First-principles data

## monoclinic Pt3PdGeSi3 (Pm), (100)-plane biaxial strain: +4.5%
PET-OMat-S (machine-learned potential) results
volume: 16.3 Å³ per atom

## hexagonal WMoSe4 (P-6m2), (0001)-plane biaxial strain: +1%
GFN1-xTB (tight binding) results
remark: doubtful: it relaxed to a cell whose proportions differ from the given one's by over 8%
volume: 19.7 Å³ per atom

## Ni6GaAl (P4/mmm), -3% biaxial strain in the (001) plane
PBEsol results
volume: 10.7 Å³ per atom

## InBNP (P-6m2)
LDA results
volume: 16.5 Å³ per atom

## rhombohedral Cu2ClI (R-3m)
RPBE results
volume: 21.9 Å³ per atom

## tetragonal Na2NiO2 (I4/mmm)
PBE results
volume: 19.6 Å³ per atom
measured: Na2NiO2 (Cmc21): volume 11.84 Å³/atom (diffraction)

## orthorhombic Sc3AlN4 (Cmmm)
PBE results
volume: 10.8 Å³ per atom

## rhombohedral TiWN2 (R-3m), P = 6 GPa
MACE-MPA-0 (machine-learned potential) results
volume: 9.7 Å³ per atom

## orthorhombic BaCaTi2O6 (Amm2), (001)-plane biaxial strain: -1%
rigid-ion Morse (force field) results
remark: doubtful
volume: 11.9 Å³ per atom

## cubic PbNbO3 (Pm-3m)
PBE results
volume: 13.6 Å³ per atom

## monoclinic IrNi7Si8 (Cm), (001)-plane biaxial strain: +3%
GFN1-xTB (tight binding) results
remark: doubtful: it relaxed to a cell whose proportions differ from the given one's by over 8%
volume: 14.5 Å³ per atom

## cubic Fe3Sb4O6F6 (I-43m)
PBE+U results
volume: 15.7 Å³ per atom

## rhombohedral AgHF2 (R-3m)
PET-MAD-S 1.6 (machine-learned potential) results
volume: 13.8 Å³ per atom

## orthorhombic HfMoP2 (Imm2), uniaxial [100] strain of -3.6%
PBE results
volume: 16.0 Å³ per atom

## orthorhombic MgSiAs2 (Pna21)
PET-OMAD-S (machine-learned potential) results
volume: 23.5 Å³ per atom

## hexagonal NbWMoC3 (P-6m2), ordered P-6m2 structure with 14% unlike-atom pairs
PET-OMat-S (machine-learned potential) results
volume: 10.9 Å³ per atom

## BaFe2P2I2 (Immm), spins alternating (100) planes
PBEsol results
volume: 27.3 Å³ per atom

## tetragonal Li3PS4 (I-42m), (110)-plane biaxial strain: +0.75%
PBE results
volume: 20.0 Å³ per atom

## trigonal In6As5N (P31m), (0001)-plane biaxial strain: +1.2%
LDA results
volume: 25.5 Å³ per atom

## B2 YIr (Pm-3m)
LAK results
volume: 20.7 Å³ per atom
measured: volume 19.65 Å³/atom (diffraction)

## tetragonal Pb2NbSnO6 (P4/mmm), P = 2.5 GPa
PET-OMat-S (machine-learned potential) results
volume: 13.9 Å³ per atom

## trigonal In2Ga3AlN6 (P3m1), (11-20)-plane biaxial strain: -1.6%
GFN1-xTB (tight binding) results
volume: 14.0 Å³ per atom

## trigonal Ge2Y2Te5 (P-3m1)
LDA results
volume: 29.3 Å³ per atom

## tetragonal Pb2AlNbO6 (P4/mmm)
PET-OMAD-S (machine-learned potential) results
volume: 12.1 Å³ per atom

## rhombohedral In2Ga2As3Sb (R3m), uniaxial [0001] strain of +1.5%
PBEsol results
volume: 27.1 Å³ per atom

## hexagonal WSnTe4 (P-6m2)
vdW-DF-cx results
volume: 27.6 Å³ per atom

## LiPd (R-3m)
SevenNet-l3i5 (machine-learned potential) results
volume: 14.2 Å³ per atom
measured: LiPd (P-6m2): volume 13.76 Å³/atom (diffraction)

## Fe4SnSi3 (R3), -0.5% uniaxial strain along [0001]
PBE results
volume: 12.5 Å³ per atom

## cubic Sr2HfTiO6 (Fm-3m)
PBEsol results
volume: 12.7 Å³ per atom

## tetragonal Ag2GaAlS4 (I-4)
PBE results
volume: 21.9 Å³ per atom

## HgZn5Te6 (Pm)
r2SCAN results
volume: 29.6 Å³ per atom

## WC-type MoN (P-6m2)
r2SCAN results
volume: 10.1 Å³ per atom
measured: MoN (P63mc): volume 10.01 Å³/atom (diffraction)